{"formula": "TaWC", "sg": "P3m1", "xc": "linear response in PBEsol", "electron-phonon coupling parameter λ_el-ph": 0.33}
{"formula": "Zr2Au2In", "sg": "P4/mbm, no. 127", "xc": "DFT-r2SCAN", "V/N [Å³ per atom]": 20.6}
{"formula": "beta-vanadyl phosphate", "sg": "Pnma, no. 62", "xc": "r2SCAN, of the electrons alone, at long wavelengths", "optical refractive index": 2.037, "linear birefringence": 0.355}
{"formula": "GaSi2As", "sg": "P3m1, no. 156", "xc": "DFT-r2SCAN", "net magnetization [μB per atom]": 0.00}
{"formula": "RbKCu4Si2", "sg": "R-3m", "xc": "DFT-r2SCAN", "electron-phonon resistivity at 300 K [μΩ cm]": 19.8}
{"formula": "Mg2TiIr5B2", "sg": "P4/mbm, no. 127", "xc": "PBEsol, Reuss's bound at 300 K", "B_R (300 K, PBEsol) [GPa]": 229.5}
{"formula": "CsNa2BP2", "sg": "I4/mmm", "xc": "r2SCAN+rVV10", "calculated energy band gap [eV]": 2.29}
{"formula": "NaHgSe", "sg": "C2/m, no. 12", "xc": "DFT-r2SCAN", "static ε_r": 10.0}
{"formula": "K2TiS3", "sg": "Cmcm", "xc": "DFT-HSE06", "calculated direct gap E_g^dir [eV]": 2.10}
{"formula": "Tl2CdThSe4", "sg": "P2/m, no. 10", "xc": "DFT-r2SCAN", "net magnetization [μB per atom]": 0.00}
{"formula": "sodium triselenide (Na2Se3)", "sg": "Cmc21, no. 36", "xc": "r2SCAN+rVV10", "calculated energy band gap [eV]": 0.81}
{"formula": "KMgP", "sg": "P4/nmm, no. 129", "xc": "an independent-particle absorption spectrum (r2SCAN+rVV10, shifted to HSE06's gap)", "optical anisotropy Δn (589 nm)": 0.048, "real part of the complex refractive index at 589 nm": 2.63, "calculated absorption onset relative to the band gap [eV]": 0.09}
{"formula": "Na2LiTaS4", "sg": "I-42m, no. 121", "xc": "DFT-r2SCAN", "static ε_r": 14.7}
{"formula": "CdI2-type rhodium ditelluride", "xc": "r2SCAN+rVV10", "V/N [Å³ per atom]": 24.0, "lab value": "RhTe2 (Pa-3): volume = 22.27 Å³/atom (diffraction)"}
{"formula": "TaIO5", "sg": "Pma2, no. 28", "xc": "DFT-r2SCAN", "net magnetization [μB per atom]": 0.00}
{"formula": "Li11Hf10O12N9", "sg": "Immm", "xc": "a calculation of effective masses (r2SCAN on HSE06's structure, without spin-orbit coupling)", "magnitude of the exchange splitting of the valence band edge [eV]": 0.00, "larger of the average electron and hole effective masses in r2SCAN [m0]": 0.56}
{"formula": "CsHoS2", "sg": "P63/mmc, no. 194", "case": "temperature: 300", "xc": "r2SCAN+rVV10", "lattice thermal conductivity along the most conductive direction at 300 K (BTE, r2SCAN) [W/m-K]": 4.95, "Tr(κ_L)/3 of the isotopically pure material at 300 K (BTE, r2SCAN functional) [W/m-K]": 4.24, "4ph scattering rate Γ_4ph normalised by the total rate for heat-carrying modes at 300 K (BTE with r2SCAN force constants) [%]": 11, "κ-weighted median phonon MFP (r2SCAN, BTE, 300 K) [nm]": 28.4}
{"formula": "LaZnGeI", "sg": "P-3m1, no. 164", "xc": "r2SCAN+D4", "lowest zone-centre optical mode frequency [cm⁻¹]": -15, "wavenumber of the highest vibrational mode at the Brillouin zone center with TO–LO splitting [cm⁻¹]": 212}
{"formula": "α-aluminum fluoride", "sg": "R-3c, no. 167", "xc": "r2SCAN+rVV10", "formation enthalpy [eV per atom]": -3.92, "lab value": "formation enthalpy = -1510.4 kJ/mol (single crystal, 298.15 K, fluorine combustion calorimetry)"}
{"formula": "RbK2Ba2Bi3", "sg": "I-42m, no. 121", "xc": "r2SCAN+rVV10", "net magnetization [μB per atom]": 0.00}
{"formula": "La5DyAl2", "sg": "P21/m, no. 11", "xc": "DFT-r2SCAN", "V/N [Å³ per atom]": 30.4}
{"formula": "BaIn2Te4", "sg": "Cccm, no. 66", "case": "temperature: 300", "xc": "Boltzmann equation in PET-MAD, on a structure that the potential relaxed and DFT didn't", "MLIP-BTE ⟨κ_lat⟩ at 300 K [W/m-K]": 1.21, "BTE-calculated κ_latt in the direction of easiest heat flow at 300 K (ML interatomic potential) [W/m-K]": 1.62, "lattice thermal conductivity along the least conductive direction at 300 K (BTE, machine-learned potential) [W/m-K]": 1.01, "max/min LTC anisotropy at 300 K (MLIP-BTE)": 1.60, "MLIP-BTE average κ_lat at 300 K with no isotope scattering [W/m-K]": 1.22, "mean ratio of phonon linewidth to phonon frequency at 300 K from the Boltzmann equation with MLIP force constants [%]": 1.9}
{"formula": "zircon thorium germanate", "xc": "r2SCAN, of the electrons alone, at long wavelengths", "optical refractive index": 1.930, "linear birefringence": 0.077, "lab value": "refractive index = 1.954 (at 589 nm, along c, polarizing microscope)"}
{"formula": "ordered Cs2Sn0.5Si0.5P2", "sg": "C2, no. 5", "xc": "an optimally tuned hybrid (PBE-based)", "tuned short-range exact-exchange admixture [%]": 22.1, "spread of the Wannier function used for tuning [Å²]": 3.51}
{"formula": "matlockite-type barium fluoroiodide", "xc": "DD-r2SCANH with spin-orbit coupling", "calculated energy band gap [eV]": 5.91}
{"formula": "LiPt2Cu", "sg": "Imma, no. 74", "xc": "DFT-r2SCAN", "formation enthalpy [eV per atom]": -0.38}
{"formula": "MgTi4N5", "sg": "Immm", "xc": "DFT-r2SCAN", "flat-surface solar absorptance [%]": 43, "plasmonic figure of merit −ε′/ε″ at 633 nm": 0.86, "reflectivity at 633 nm [%]": 49, "T_vis (daylight, 10 nm thick film) [%]": 73, "polarised reflectance contrast ΔR at 633 nm [points]": 25, "ratio of the two largest principal plasma energies (smaller/larger)": 0.83}
{"formula": "2H-LiNbSe2", "sg": "P63/mmc", "xc": "r2SCAN+rVV10", "V/N [Å³ per atom]": 18.0}
{"formula": "KNbO2", "sg": "P63/mmc, no. 194", "xc": "r2SCAN with spin-orbit coupling", "r2SCAN+SOC band gap [eV]": 1.38}
{"formula": "GaBF4", "sg": "Pbcn, no. 60", "xc": "r2SCAN+rVV10", "V/N [Å³ per atom]": 13.7}
{"formula": "Li3PH2", "sg": "Pmc21, no. 26", "xc": "r2SCAN+rVV10", "formation enthalpy [eV per atom]": -0.51}
{"formula": "CuGaAlSbTe2", "sg": "Imm2, no. 44", "xc": "DFT-r2SCAN", "net magnetization [μB per atom]": 0.00}